Computed values

compound & space group & case & theory & remark & result & experimental value \\
\hline
Cd2AsBr & - & sheet, 2L, parallel, top-layer Cd over bottom-layer Br & DFT-r2SCAN & doubtful & work function 4.58 eV & - \\
TaNb5C3N3 & P-62m, hexagonal & (2+2) SL & DFT-PBEsol & - & density of states within about 0.4 eV of the Fermi level 0.380 states/eV per atom & - \\
YCl (yttrium chloride) & - & sheet & DFT (LDA) & - & density of states within about 0.2 eV of the Fermi level 1.552 states/eV per atom & - \\
CoNiSi2Ge2 & P4mm, tetragonal & (1+1) SL & PET-OMat-S (machine-learned potential) & - & bulk modulus 132 GPa & - \\
2H delafossite CuGaO2 & - & - & DFT-PBE & - & volume 11.4 Å³ per atom & CuGaO2 (R-3m): volume = 11.32 Å³/atom (diffraction) \\
MnFeCo2Pd2Ni2 & Pmmm, orthorhombic & (1+1) SL & DFT-PBE & - & density of states within about 0.4 eV of the Fermi level 0.917 states/eV per atom; spin polarisation near the Fermi level -35.26 %; largest spin moment on one atom 3.209 μB & - \\
kesterite Cu2ZnSnS4 & - & - & PET-MAD-S 1.6 (machine-learned potential) & - & volume 19.9 Å³ per atom & volume = 20.02 Å³/atom (293 K, diffraction) \\
GaAlBiSb (gallium aluminum bismuth antimonide) & P3m1, trigonal & (1+1) SL & DFT-PBEsol & - & bulk modulus 47 GPa & - \\
SnSSe & C2/m, monoclinic & - & PBE+D3(BJ) & - & mean distance from S to its 3 nearest neighbours 2.597 Å & - \\
PdPtGeSi & Pm, monoclinic & (2+2) SL & DFT-PBE & - & volume 16.0 Å³ per atom & - \\
Fe2Co2NiPt intermetallic & P4mm, tetragonal & (2+2) SL & DFT-PBEsol & - & computed band gap 0.00 eV & - \\
FeCoB2 (iron cobalt boride) & Pmn21, orthorhombic & - & DFT-PBE & - & volume 7.9 Å³ per atom & - \\